Calculated properties

- In1 N3 O9 [Cc]: r²SCAN RI for light linearly polarised in the direction θ = 83° (from z), φ = 180° (from x) 1.503, refractive index for light polarized along the b axis 1.517, RI for light linearly polarised in the direction θ = 7° (from z), φ = 0° (from x) 1.545
- Cu2 S4 Zn1 Zr1 [I4̄2m]: r²SCAN ordinary index of refraction n_o (E ⊥ c) 2.820, index of refraction for c-polarized light 2.920
- Cu1 Dy3 Ge1 S7 [P6₃]: r²SCAN ordinary index of refraction n_o (E ⊥ c) 2.683, index of refraction for c-polarized light 2.643
- C1 F1 O3 Rb1 Sr1 [P6̄m2]: r²SCAN ordinary index of refraction n_o (E ⊥ c) 1.554, index of refraction for c-polarized light 1.450
- F3 Nb1 O1 [P2₁2₁2₁]: r²SCAN refractive index for polarisation parallel to the a-axis 1.681, refractive index for light polarized along the b axis 1.856, index of refraction for c-polarized light 1.732
- S3 Sb4 Se3 [Pmc2₁]: r2SCAN and r2SCAN+rVV10 refractive index for polarisation parallel to the a-axis 4.070, refractive index for light polarized along the b axis 3.865, index of refraction for c-polarized light 3.007
- Mg1 Mo1 O6 Ti1 [P4₂nm]: r²SCAN ordinary index of refraction n_o (E ⊥ c) 2.543, index of refraction for c-polarized light 2.617
- O9 Pb3 Ti2 Zr1 [Pmm2]: r²SCAN refractive index for polarisation parallel to the a-axis 2.433, refractive index for light polarized along the b axis 2.442, index of refraction for c-polarized light 2.373
- Mg1 Se2 Zn1 [Pmn2₁]: r²SCAN refractive index for polarisation parallel to the a-axis 2.295, refractive index for light polarized along the b axis 2.266, index of refraction for c-polarized light 2.275
- Br3 Cs1 Hg1 [P3₁21]: r²SCAN ordinary index of refraction n_o (E ⊥ c) 1.983, index of refraction for c-polarized light 2.030
- Cd1 S1 [R3m]: r2SCAN and r2SCAN+rVV10 ordinary index of refraction n_o (E ⊥ c) 2.325, index of refraction for c-polarized light 2.335 [experimental value: Cd1 S1 (P63mc): refractive index 2.43 (at 671 nm, in the basal plane); Cd1 S1 (wurtzite, P63mc): refractive index 2.32 (at 1400 nm, along c, 300 K)]
- As3 Ga5 S3 [Pmm2]: r²SCAN refractive index for polarisation parallel to the a-axis 2.868, refractive index for light polarized along the b axis 2.753, index of refraction for c-polarized light 2.812